crystal	symmetry	system	functional	remark	result	experiment
Sr6AlInO2	Fm-3m, no. 225	(001) biaxial strain, ε = +0.75%	r²SCAN-L	-	electronic density of states near the Fermi level (within about 0.2 eV) 0.895 states/eV per atom	-
hexagonal Ti3Sn	-	(0001) biaxial strain, ε = +2%	TASK	doubtful: the average over energy may be far from the value at the Fermi level itself, and can even change the other way	electronic density of states near the Fermi level (within about 0.2 eV) 0.981 states/eV per atom	-
MnAl (manganese aluminum)	P4/mmm, no. 123	under uniaxial strain of -1.5% in the [110] direction	WC	-	electronic density of states near the Fermi level (within about 0.2 eV) 0.533 states/eV per atom; mean Fermi velocity ⟨vF⟩ 4.770 10⁵ m/s; spin polarisation in the vicinity of the Fermi level -36.77 %; maximum site-projected spin moment 2.193 Bohr magnetons	unstrained MnAl (τ, P4/mmm): ordered moment = 1.94 μB (for Mn)
Mo2PtCo5	Amm2	-	mBEEF	-	electronic density of states near the Fermi level (within about 0.2 eV) 0.638 states/eV per atom; spin polarisation in the vicinity of the Fermi level 23.20 %; maximum site-projected spin moment 1.072 Bohr magnetons	-
Zr2IrGa3	R-3m	-	r²SCAN	-	electronic density of states near the Fermi level (within about 0.2 eV) 0.504 states/eV per atom	-
MnPt2Sb	I4/mmm, no. 139	constrained to the MnRh2Sb lattice	r²SCAN	-	electronic density of states near the Fermi level (within about 0.2 eV) 0.468 states/eV per atom; mean Fermi velocity ⟨vF⟩ 4.974 10⁵ m/s; spin polarisation in the vicinity of the Fermi level 4.48 %; maximum site-projected spin moment 4.086 Bohr magnetons; local orbital moment on the most magnetic species 0.005 Bohr magnetons	-
Cd2ScPd3	P4/mmm, no. 123	constrained to the Mg2ScPd3 lattice	M06-SX	-	electronic density of states near the Fermi level (within about 0.2 eV) 0.295 states/eV per atom	-
ZrRu2N	P4/nmm, no. 129	constrained to the ZrNb2N lattice	LDA	-	electronic density of states near the Fermi level (within about 0.2 eV) 1.115 states/eV per atom; spin polarisation in the vicinity of the Fermi level 14.48 %; maximum site-projected spin moment 0.195 Bohr magnetons	-
CaIrO3-type iron sesquioxide	-	(010) biaxial strain, ε = +2.4%	r²SCAN	-	electronic density of states near the Fermi level (within about 0.2 eV) 0.176 states/eV per atom; spin polarisation in the vicinity of the Fermi level 71.43 %; maximum site-projected spin moment 4.130 Bohr magnetons; mean biaxial stress (tension positive) 8.022 GPa	unstrained Fe2O3 (α, corundum, R-3c): ordered moment = 5 μB (for Fe, approximate, neutron diffraction)
HfZrVN2	Cm, no. 8	constrained to the HfZrTiN2 lattice	r²SCAN	-	electronic density of states near the Fermi level (within about 0.2 eV) 0.399 states/eV per atom	-
manganese aluminium boride MAB phase	Cmmm, no. 65	-	optB88-vdW	-	electronic density of states near the Fermi level (within about 0.2 eV) 0.539 states/eV per atom; spin polarisation in the vicinity of the Fermi level 13.22 %; maximum site-projected spin moment 0.310 Bohr magnetons	ordered moment = 0.71 μB (for Mn, 1.6 K, neutron powder diffraction)
Ni3In	P63/mmc, no. 194	-	LDA (VWN)	-	electronic density of states near the Fermi level (within about 0.2 eV) 1.403 states/eV per atom; maximum site-projected spin moment 0.000 Bohr magnetons	-
CoGe2 (cobalt digermanide)	C2/m, no. 12	(001) biaxial strain, ε = +2%	r²SCAN+rVV10	-	electronic density of states near the Fermi level (within about 0.2 eV) 0.497 states/eV per atom	-
SrNiGa3	I4mm, no. 107	-	r²SCAN	-	electronic density of states near the Fermi level (within about 0.2 eV) 0.469 states/eV per atom	-
vanadium aluminium carbide MAX phase	-	-	GGA-PBEsol	doubtful: the average over energy may be far from the value at the Fermi level itself, and can even change the other way	electronic density of states near the Fermi level (within about 0.2 eV) 0.548 states/eV per atom	-
V5Ir	Cmmm, no. 65	(100) biaxial strain, ε = +1.5%	TM	-	electronic density of states near the Fermi level (within about 0.2 eV) 0.841 states/eV per atom	-
rock-salt niobium(IV) carbide	-	(110) biaxial strain, ε = +0.8%	MS-PBEl	-	electronic density of states near the Fermi level (within about 0.2 eV) 0.356 states/eV per atom; mean Fermi velocity ⟨vF⟩ 8.295 10⁵ m/s; strain energy 2.673 meV/atom; mean biaxial stress (tension positive) 5.023 GPa	-
HfWZr2Si4	Pmm2, no. 25	constrained to the HfWTi2Si4 lattice	optB88-vdW	-	electronic density of states near the Fermi level (within about 0.2 eV) 0.518 states/eV per atom	-
RuCo	Pmma, no. 51	-	r²SCAN+SOC	-	electronic density of states near the Fermi level (within about 0.2 eV) 1.048 states/eV per atom; maximum site-projected spin moment 1.426 Bohr magnetons; largest absolute orbital contribution to an atom's magnetic moment 0.064 Bohr magnetons	-
Fe2MnPdNi4	P4/mmm, no. 123	-	r²SCAN	-	electronic density of states near the Fermi level (within about 0.2 eV) 0.606 states/eV per atom; spin polarisation in the vicinity of the Fermi level -53.52 %; maximum site-projected spin moment 3.598 Bohr magnetons; local orbital moment on the most magnetic species 0.057 Bohr magnetons	-
V5Ru4Pt	P4/mmm	-	BEEF-vdW	-	electronic density of states near the Fermi level (within about 0.2 eV) 1.423 states/eV per atom; spin polarisation in the vicinity of the Fermi level 43.95 %; maximum site-projected spin moment 1.121 Bohr magnetons	-
HfTa	Pm-3m, no. 221	-	HSEsol	-	electronic density of states near the Fermi level (within about 0.2 eV) 1.584 states/eV per atom; mean Fermi velocity ⟨vF⟩ 4.791 10⁵ m/s	-
Ti2CrRu	Fm-3m, no. 225	-	r²SCAN+SOC	-	electronic density of states near the Fermi level (within about 0.2 eV) 0.790 states/eV per atom; maximum site-projected spin moment 2.570 Bohr magnetons; largest absolute orbital contribution to an atom's magnetic moment 0.007 Bohr magnetons	-
LaRhP	I41md	-	HSE12s	-	electronic density of states near the Fermi level (within about 0.2 eV) 0.414 states/eV per atom	-
CoCu	R-3m, no. 166	at p = 10 GPa	SCAN+rVV10	-	electronic density of states near the Fermi level (within about 0.2 eV) 0.496 states/eV per atom; mean Fermi velocity ⟨vF⟩ 5.565 10⁵ m/s; spin polarisation in the vicinity of the Fermi level -44.98 %; maximum site-projected spin moment 1.830 Bohr magnetons	-
RuNi2Ga	P4/mmm, no. 123	-	LDA	-	electronic density of states near the Fermi level (within about 0.2 eV) 1.242 states/eV per atom; mean Fermi velocity ⟨vF⟩ 2.542 10⁵ m/s; maximum site-projected spin moment 0.000 Bohr magnetons	-
CSi4	I41/amd	-	HSEsol	-	electronic density of states near the Fermi level (within about 0.2 eV) 0.047 states/eV per atom	-
Hf4Ru5Zn	P4/mmm, no. 123	-	r²SCAN	-	electronic density of states near the Fermi level (within about 0.2 eV) 0.329 states/eV per atom	-
PdAl6	P4/mmm, no. 123	-	SOGGA	-	electronic density of states near the Fermi level (within about 0.2 eV) 0.414 states/eV per atom	-
La2MoO2	I4/mmm, no. 139	-	r²SCAN	doubtful: a missing or small moment may come from starting with too little spin, or none	electronic density of states near the Fermi level (within about 0.2 eV) 1.076 states/eV per atom	-
Pt2Al3	P-3m1	-	LDA	-	electronic density of states near the Fermi level (within about 0.2 eV) 0.173 states/eV per atom	-
Zr6AgAu	Pm-3, no. 200	constrained to the Ti6AgAu lattice	r²SCAN	-	electronic density of states near the Fermi level (within about 0.2 eV) 0.954 states/eV per atom	-